Task: estimate the SevenNet-l3i5+D3(BJ) (machine-learned potential) result for Ga₂KRbH₂ [Cm, #8].
Answer: average volume per atom 22.2 Å³ per atom

Q: What does DFT (PBEsol) give for Ti2Pd2GaBi [I-42d]?
A: The average volume per atom is 18.8 Å³ per atom.

Task: estimate the DFT (r2SCAN) result for Sc₃Lu₅C₆ [P1, #1].
Answer: average volume per atom 14.8 Å³ per atom

Q: What does DFT (r2SCAN) give for HfSb2 [Pnnm]?
A: The average volume per atom is 24.3 Å³ per atom.
When HfSb2 (Pnnm) is measured, the volume is 24.00 Å³/atom (diffraction).

Q: What does DFT (PBEsol) give for WMo₅Nb₂ [Immm, #71]?
A: The average volume per atom is 15.9 Å³ per atom.

Q: What does rVV10 give for Bi₂Te₂Se [Cm, #8]?
A: The average volume per atom is 34.6 Å³ per atom.

Task: estimate the PET-OMat-S (machine-learned potential) result for iridium diboride (IrB₂) [Pmmn, #59].
Answer: average volume per atom 9.5 Å³ per atom

Q: What does DFT (r2SCAN) give for V3Cu2 [Fmmm]?
A: The average volume per atom is 12.6 Å³ per atom.

Task: estimate the PET-MAD-S 1.6 (machine-learned potential) result for Ir3Rh5Sn4 [Pm].
Answer: average volume per atom 15.8 Å³ per atom

Q: What does DFT (r2SCAN) give for CuV₂ [Fmmm, #69]?
A: The average volume per atom is 12.7 Å³ per atom.

Q: What does r2SCAN+rVV10+SOC give for Pb₂Ru [P4₂/mnm, #136]?
A: The average volume per atom is 25.6 Å³ per atom.

Task: estimate the DFT (r2SCAN) result for Zn₆IrCaBa [P3m1, #156].
Answer: average volume per atom 19.8 Å³ per atom

Task: estimate the DFT (PBEsol) result for Cu₃NiNb₄ [Pmm2, #25].
Answer: average volume per atom 14.6 Å³ per atom

Q: What does DFT (r2SCAN) give for Ti₆C₅O [C2/m, #12]?
A: The average volume per atom is 10.1 Å³ per atom.

Q: What does r2SCANh give for BaLi₂As₂ [I4/mmm, #139]?
A: The average volume per atom is 21.9 Å³ per atom.

Q: What does DFT (PBEsol) give for Sn₅PbSe₅S [Cm, #8]?
A: The average volume per atom is 26.2 Å³ per atom.